[r²SCAN+rVV10] Sr2CrReO6 (I4/m): maximum atomic magnetic moment μ_max = 2.18 Bohr magnetons, magnetization = 0.10 T, unsigned degree of spin polarisation at EF = 100 % [experiment: saturation moment per atom = 0.086 μB (double perovskite, 4.2 K, at 5 T, 76.7% B-site order)]
[r²SCAN] ZrFe2H4 (I4_1/a): maximum atomic magnetic moment μ_max = 2.50 Bohr magnetons, magnetization = 1.14 T, unsigned degree of spin polarisation at EF = 41 %, ferromagnetic stabilization energy relative to the lowest competing magnetic order = 129 meV per magnetic atom
[r²SCAN] MnFe (P4/mmm): maximum atomic magnetic moment μ_max = 3.53 Bohr magnetons, unsigned degree of spin polarisation at EF = 0.0 %
[r²SCAN] UCuPO (P4/nmm): maximum atomic magnetic moment μ_max = 1.77 Bohr magnetons, magnetization = 0.00 T [experiment: ordered moment = 2.42 μB (for U, 2 K, neutron powder diffraction)]
[PBE] NiPd3 (I4/mmm): maximum atomic magnetic moment μ_max = 0.96 Bohr magnetons, magnetization = 0.37 T, unsigned degree of spin polarisation at EF = 77 %, ferromagnetic stabilization energy relative to the lowest competing magnetic order = 65 meV per magnetic atom
[r²SCAN] BaFeNiSb2 (I-4m2): maximum atomic magnetic moment μ_max = 2.81 Bohr magnetons, magnetization = 0.00 T, unsigned degree of spin polarisation at EF = 0.0 %, ferromagnetic stabilization energy relative to the lowest competing magnetic order = -144 meV per magnetic atom
[r²SCAN+U] CoSiF8 (P-43m) (remark: the magnetic order is undecided): maximum atomic magnetic moment μ_max = 3.18 Bohr magnetons, magnetization = 0.37 T, ferromagnetic stabilization energy relative to the lowest competing magnetic order = 0.0 meV per magnetic atom
[PBE] Sc2Fe (I4/mcm): maximum atomic magnetic moment μ_max = 1.20 Bohr magnetons, magnetization = 0.11 T, unsigned degree of spin polarisation at EF = 23 %, ferromagnetic stabilization energy relative to the lowest competing magnetic order = 2 meV per magnetic atom
[r²SCAN] MnFeP (P6_3mc): maximum atomic magnetic moment μ_max = 3.25 Bohr magnetons, magnetization = 0.00 T, unsigned degree of spin polarisation at EF = 0.0 %, ferromagnetic stabilization energy relative to the lowest competing magnetic order = -70 meV per magnetic atom [experiment: MnFeP (Pnma): ordered moment = 2.6 μB (for Mn)]
[r²SCAN+U] ZnMn6O7 (R-3): maximum atomic magnetic moment μ_max = 4.24 Bohr magnetons, magnetization = 0.00 T, ferromagnetic stabilization energy relative to the lowest competing magnetic order = -64.4 meV per magnetic atom
[PBE] KCr3Se3S2 (C2/m): maximum atomic magnetic moment μ_max = 2.80 Bohr magnetons, magnetization = 0.00 T, ferromagnetic stabilization energy relative to the lowest competing magnetic order = -52 meV per magnetic atom
[r²SCAN+U] CsNiCl3-type RbCoCl3: maximum atomic magnetic moment μ_max = 2.67 Bohr magnetons, magnetization = 0.00 T, ferromagnetic stabilization energy relative to the lowest competing magnetic order = -7 meV per magnetic atom [experiment: ordered moment = 3.19 μB (for Co, give or take 0.14, the moment's component along c, at 1.5 K, by neutron diffraction, on a powder)]
[r²SCAN+U+rVV10] RbVWBr6 (P21/m): maximum atomic magnetic moment μ_max = 2.50 Bohr magnetons, magnetization = 0.00 T, ferromagnetic stabilization energy relative to the lowest competing magnetic order = -124 meV per magnetic atom
[r²SCAN] KLaVO4 (P4/nmm): maximum atomic magnetic moment μ_max = 0.67 Bohr magnetons, magnetization = 0.00 T, ferromagnetic stabilization energy relative to the lowest competing magnetic order = -71 meV per magnetic atom
[r²SCAN+rVV10] Ba2CrSbO6 (Fm-3m): maximum atomic magnetic moment μ_max = 2.43 Bohr magnetons, magnetization = 0.00 T, ferromagnetic stabilization energy relative to the lowest competing magnetic order = -6 meV per magnetic atom
[r²SCAN] olivine LiMnPO4: maximum atomic magnetic moment μ_max = 4.20 Bohr magnetons, magnetization = 0.00 T, ferromagnetic stabilization energy relative to the lowest competing magnetic order = -21 meV per magnetic atom [experiment: ordered moment = 5.2 μB (olivine, for Mn, neutron diffraction)]
[r²SCAN] Sr7Fe2O11 (I4/mmm) (remark: the magnetic order is undecided): maximum atomic magnetic moment μ_max = 3.13 Bohr magnetons, magnetization = 0.32 T, unsigned degree of spin polarisation at EF = 38 %, ferromagnetic stabilization energy relative to the lowest competing magnetic order = 0.0 meV per magnetic atom
[r²SCAN] GdTiGe (I4/mmm): maximum atomic magnetic moment μ_max = 7.31 Bohr magnetons, magnetization = 1.63 T, unsigned degree of spin polarisation at EF = 38 %, ferromagnetic stabilization energy relative to the lowest competing magnetic order = 51 meV per magnetic atom [experiment: saturation moment per atom = 2.333 μB (polycrystal, 10 K, saturation magnetisation)]
[r²SCAN+rVV10] NaCrCl3 (P2_1/c): maximum atomic magnetic moment μ_max = 3.45 Bohr magnetons, magnetization = 0.44 T, ferromagnetic stabilization energy relative to the lowest competing magnetic order = 8 meV per magnetic atom
[PBE] Co3B (Pnma): maximum atomic magnetic moment μ_max = 1.25 Bohr magnetons, magnetization = 1.11 T, unsigned degree of spin polarisation at EF = 59 %, ferromagnetic stabilization energy relative to the lowest competing magnetic order = 81 meV per magnetic atom [experiment: ordered moment = 1.116 μB (for Co, saturation magnetization), saturation moment per atom = 0.833 μB (Fe3C type)]
[r²SCAN+U] Tl2NiMnCl6 (P4/mbm): maximum atomic magnetic moment μ_max = 4.44 Bohr magnetons, magnetization = 0.00 T, ferromagnetic stabilization energy relative to the lowest competing magnetic order = -85 meV per magnetic atom
[r²SCAN] CrMnBe4 (F-43m): maximum atomic magnetic moment μ_max = 2.69 Bohr magnetons, magnetization = 0.17 T, unsigned degree of spin polarisation at EF = 46 %
[r²SCAN+U] LiMnPO5 (C2): maximum atomic magnetic moment μ_max = 2.50 Bohr magnetons, magnetization = 0.00 T, ferromagnetic stabilization energy relative to the lowest competing magnetic order = -14 meV per magnetic atom
[r²SCAN+U] CrVBr4 (C2/c): maximum atomic magnetic moment μ_max = 3.58 Bohr magnetons, magnetization = 0.00 T, ferromagnetic stabilization energy relative to the lowest competing magnetic order = -7 meV per magnetic atom
[r²SCAN] Cs18Cu5O6Te6 (P-1) (remark: the magnetic order is undecided): maximum atomic magnetic moment μ_max = 0.16 Bohr magnetons, magnetization = 0.01 T, ferromagnetic stabilization energy relative to the lowest competing magnetic order = 0.0 meV per magnetic atom
[r²SCAN+U+rVV10] LiTiCl3 (C222): maximum atomic magnetic moment μ_max = 1.55 Bohr magnetons, magnetization = 0.00 T, ferromagnetic stabilization energy relative to the lowest competing magnetic order = -21 meV per magnetic atom
[PBE] KCuMn3Se4 (Cmme): maximum atomic magnetic moment μ_max = 3.62 Bohr magnetons, magnetization = 0.00 T, ferromagnetic stabilization energy relative to the lowest competing magnetic order = -536 meV per magnetic atom
[r²SCAN] Sr2Cr3As2O2 (I4/mmm): maximum atomic magnetic moment μ_max = 3.13 Bohr magnetons, magnetization = 0.00 T, unsigned degree of spin polarisation at EF = 0.0 %, ferromagnetic stabilization energy relative to the lowest competing magnetic order = -205 meV per magnetic atom [experiment: ordered moment = 2.68 μB (for Cr, neutron powder diffraction)]
[PBE] BaLa2FeS5 (I4/mcm): maximum atomic magnetic moment μ_max = 3.01 Bohr magnetons, magnetization = 0.00 T, ferromagnetic stabilization energy relative to the lowest competing magnetic order = -7 meV per magnetic atom
[r²SCAN] Mn2FeAl (P4mm): maximum atomic magnetic moment μ_max = 3.44 Bohr magnetons, magnetization = 0.00 T, unsigned degree of spin polarisation at EF = 0.0 %, ferromagnetic stabilization energy relative to the lowest competing magnetic order = -164 meV per magnetic atom
[r²SCAN+U] ZnFeCrO4 spinel (Imma): maximum atomic magnetic moment μ_max = 4.00 Bohr magnetons, magnetization = 0.32 T, ferromagnetic stabilization energy relative to the lowest competing magnetic order = -39 meV per magnetic atom
[r²SCAN] NiMnO(AsO4) (C2/c): maximum atomic magnetic moment μ_max = 3.33 Bohr magnetons, magnetization = 0.25 T, ferromagnetic stabilization energy relative to the lowest competing magnetic order = -18 meV per magnetic atom